Computed values

* coesite (SiO2), biaxially strained by -0.8% in the (010) plane: DSH calculated lowest direct bandgap 10.38 eV [measured: unstrained SiO2 (P42/mnm): optical gap 8.75 eV (single crystal, 290 K, optical absorption threshold)]
* Sn2NbSe6 (No. 12), in the NbSn2S6 lattice: r²SCAN+D3(BJ) density of states N(E) averaged over approximately E_F ± 0.2 eV 0.198 states/eV per atom
* ZnSrBaP2 (No. 36): SevenNet-l3i5 (machine-learned potential) (remark: without LO-TO splitting) maximum zone-center phonon frequency (no LO-TO splitting) 253 cm-1
* Ru4Mn2SiGe (No. 123): SevenNet-0 (machine-learned potential) (remark: without LO-TO splitting) maximum zone-center phonon frequency (no LO-TO splitting) 291 cm-1
* ZnAg2SiO4 (No. 7), biaxially strained by +0.8% in the (001) plane: GGA-PBEsol strain energy 0.449 meV atom⁻¹, mean in-plane stress σ_∥ (positive = tensile) 0.861 GPa
* Ag2Rb5KBr4 (No. 12), uniaxially strained by -0.75% along [100]: MACE-MPA-0 (machine-learned potential) atomic volume 43 Å³/atom
* Hf4ZrSnN8 (Amm2), +2.4% uniaxial strain along [010], other dimensions held: r2SCAN meta-GGA mean NN distance 2.162 angstrom, shortest Sn–neighbor distance in the first coordination shell 2.155 angstrom, maximum distance from Sn to its first-shell neighbors 2.419 angstrom
* AlInO2 (No. 8): HSE06 hybrid DFT average of the 2 shortest interatomic distances from the O site 1.773 angstrom